{"compound": "Cu3Al5", "space_group": "Pmm2", "system": "uniaxially strained by -2.25% along [001], zero transverse strain", "method": "PBE+D3(BJ)", "calculated E_gap [eV]": 0.00}
{"compound": "4H-silicon", "measured": "Si (crystalline, Fd-3m): band gap = 1.1 eV", "method": "PBE0", "calculated E_gap [eV]": 2.00}
{"compound": "PdZn3", "space_group": "P-6m2", "system": "using the PdAg3 cell parameters", "method": "WC", "calculated E_gap [eV]": 0.00}
{"compound": "AgZn3B", "space_group": "P6/mmm", "system": "under an applied pressure of 6 GPa", "method": "BLYP", "calculated E_gap [eV]": 0.00}
{"compound": "CuAu-ordered InGaP2", "measured": "Ga0.5In0.5P (alloy, F-43m): band gap = 1.9 eV (298 K, direct, random alloy (disordered Ga/In))", "method": "GW (G0W0 from PBE)", "calculated E_gap [eV]": 1.34}
{"compound": "HfZrNb2O8", "space_group": "P-4m2", "system": "-3% biaxial strain parallel to (001)", "method": "WC", "calculated E_gap [eV]": 0.00}
{"compound": "zincblende germanium carbide", "space_group": "F-43m", "system": "uniaxial strain ε = +2.4% along [111]", "method": "r²SCAN", "calculated E_gap [eV]": 1.82}
{"compound": "Na2HCl", "space_group": "R-3m", "system": "-2.4% biaxial strain parallel to (0001)", "method": "PBEsol", "calculated E_gap [eV]": 3.98}
{"compound": "LuTaO4", "space_group": "P-4m2", "method": "GW (G0W0 from PBE)", "remark": "doubtful", "calculated E_gap [eV]": 2.14}
{"compound": "CdI2-type hafnium disulfide", "system": "uniaxial strain ε = +1% along [11-20]", "measured": "HfS2 (P-3m1): band gap = 1.96 eV (n-type)", "method": "HSE06@PBE", "calculated E_gap [eV]": 1.75}
{"compound": "MgCdO2", "space_group": "P3m1", "method": "HSEsol", "calculated E_gap [eV]": 2.15}
{"compound": "HfZrO4", "space_group": "R-3m", "method": "r²SCAN", "calculated E_gap [eV]": 3.98}
{"compound": "K2HgZnAs2", "space_group": "P-6m2", "method": "HSEsol", "calculated E_gap [eV]": 0.00}
{"compound": "Hf2ZrO6", "space_group": "Immm", "method": "HSE06@PBE", "calculated E_gap [eV]": 5.44}
{"compound": "Ge3Si3N8", "space_group": "Imm2", "system": "+3% biaxial strain parallel to (001)", "method": "optB86b-vdW", "calculated E_gap [eV]": 1.92}
{"compound": "CSi2O6", "space_group": "C2", "method": "PBE+D3(BJ)", "calculated E_gap [eV]": 6.01}
{"compound": "nantokite (copper(I) chloride)", "measured": "band gap = 3.4 eV (direct)", "method": "GW (G0W0 from PBE)", "calculated E_gap [eV]": 1.20}
{"compound": "MgZnO2", "space_group": "Cm", "measured": "MgZnO2 (alloy, P63mc): band gap = 4.5 eV (film)", "method": "HSE06@PBE", "calculated E_gap [eV]": 3.71}
{"compound": "Mg5HgTe6", "space_group": "P3m1", "system": "using the Cd5HgTe6 cell parameters", "method": "BLYP", "calculated E_gap [eV]": 0.92}
{"compound": "FeNiCdZn", "space_group": "Pmm2", "system": "-2.4% biaxial strain in the (001) plane", "method": "revPBE", "calculated E_gap [eV]": 0.00}
{"compound": "cubic hafnium(IV) nitride", "space_group": "I-43d", "measured": "band gap = 1.8 eV (cubic Th3P4 type, nearly direct; spectroscopy combined with theory, soft X-ray spectroscopy)", "method": "r²SCAN", "calculated E_gap [eV]": 1.36}
{"compound": "Li3LaBi2", "space_group": "P-3m1", "method": "GW (G0W0 from PBE)", "remark": "doubtful: the gap is so narrow that the bands may be crossed or inverted", "calculated E_gap [eV]": 0.02}
{"compound": "hafnium trisulfide", "space_group": "P2_1/m", "system": "+1.5% biaxial strain parallel to (001)", "measured": "unstrained HfS3 (P21/m): band gap = 1.95 eV", "method": "PBE0", "calculated E_gap [eV]": 2.96}
{"compound": "KNaTa2O6", "space_group": "P4/mmm", "system": "(110) plane strained biaxially by +2.4%, remaining dimensions unchanged", "method": "PBE0@PBE", "calculated E_gap [eV]": 4.47}